mBEEF run on YTaN2O [Fmmm, no. 69], keeping the LaTaN2O lattice finished: calculated direct band gap = 1.412 eV; vs lab value: unstrained YTaN2O (alloy, Pnma): band gap 2.1 eV (diffuse reflectance)
HSE06 hybrid DFT run on LiScO2 [R-3m, no. 166] finished: calculated direct band gap = 5.418 eV, hole eff. mass (directional harmonic avg.) = 1.115 mₑ
TM run on CrGaSe3 [P21/m, no. 11], AFM, alternating (010) planes finished: calculated direct band gap = 1.069 eV
WC run on TlGaF6 [R-3, no. 148], under biaxial strain of +1.5% in the (0001) plane finished: calculated direct band gap = 2.962 eV
B1WC run on Ga6AlN2As5 [Cm, no. 8] finished: calculated direct band gap = 0.853 eV
rSCAN run on Ge2ZrF8 [C2/m, no. 12], under uniaxial strain of +1% in the [010] direction finished: calculated direct band gap = 4.718 eV
HSE06 hybrid DFT run on Cd2HgZn2Se5 [R3m, no. 160], keeping the Mg2HgZn2Se5 lattice finished: calculated direct band gap = 1.210 eV
HSEsol run on C3H6N8 [P-1, no. 2] finished: calculated direct band gap = 5.238 eV, hole eff. mass (directional harmonic avg.) = 2.532 mₑ
HSE06 hybrid DFT run on Pb3Hg2S5 [C2/m, no. 12] finished: calculated direct band gap = 1.607 eV
M05-2X run on C14H30Cl2N4O8 [P1, no. 1] finished: calculated direct band gap = 8.851 eV
HSE06+D3 run on dehydroxylated pyrophyllite (Al2Si4O11) [P-1, no. 2] finished: calculated direct band gap = 6.150 eV, hole eff. mass (directional harmonic avg.) = 3.997 mₑ
evGW0@PBEsol run on MoSe2 [P-6m2, no. 187], external pressure of 2 GPa finished: calculated direct band gap = 1.977 eV, median photon energy of the optical transitions = 4.406 eV; vs lab value: MoSe2 (2H, P63/mmc) at ambient pressure: smallest direct gap 1.6 eV
DFT-LDA run on C2H8MgN2O4Te2 [P21/c, no. 14], external pressure of 8 GPa finished: calculated direct band gap = 2.420 eV
DFT-LDA run on C3S8 [P-1] finished: calculated direct band gap = 1.495 eV
HSE06 hybrid DFT run on coesite (SiO2), under biaxial strain of +1% in the (100) plane finished: calculated direct band gap = 7.681 eV, median photon energy of the optical transitions = 15.53 eV; vs lab value: unstrained SiO2 (P42/mnm): optical gap 8.75 eV (single crystal, 290 K, optical absorption threshold)
M11 run on LiAgHgSiTe4 [Pc, no. 7] finished: calculated direct band gap = 5.277 eV
DD-r2SCANH run on Bi2Si2O7 [C2/m, no. 12], +1% (001) biaxial strain, out-of-plane dimension fixed finished: calculated direct band gap = 4.310 eV
PBEsol+D3 run on SnGeS4, sheet, on the lattice of SnGeSe4 finished: calculated direct band gap = 1.228 eV
r2SCAN+rVV10 run on Pb4Ga4GeS12 [P-421c, no. 114], under biaxial strain of +2.4% in the (001) plane finished: calculated direct band gap = 2.719 eV; vs lab value: unstrained Pb4Ga4GeS12 (tetragonal, P-421c): band gap 2.35 eV (approximate)
GW (G0W0@r2SCAN) run on Ca3SiO [Imma], +2% uniaxial strain along [100] finished: calculated direct band gap = 0.891 eV; vs lab value: unstrained Ca3SiO (Imma): band gap 0.87 eV (powder, diffuse reflectance)
HSE06 hybrid DFT run on SrCu2O2 [I41/amd], +1% biaxial strain in the (100) plane finished: calculated direct band gap = 3.245 eV, hole eff. mass (directional harmonic avg.) = 0.911 mₑ, total energy per atom referenced to zero strain = 1.424 meV atom⁻¹, mean biaxial stress (tension positive) = 1.670 GPa; vs lab value: SrCu2O2 (I41/amd): band gap 3.2 eV (p-type)
HSEsol run on Na2BrI [Imma, no. 74] finished: calculated direct band gap = 4.463 eV
GW (G0W0@r2SCAN) run on C14H24Si2 [C2/m, no. 12] finished: calculated direct band gap = 7.535 eV
r2SCAN meta-GGA run on IrInS4 [P2/m, no. 10] finished: calculated direct band gap = 1.218 eV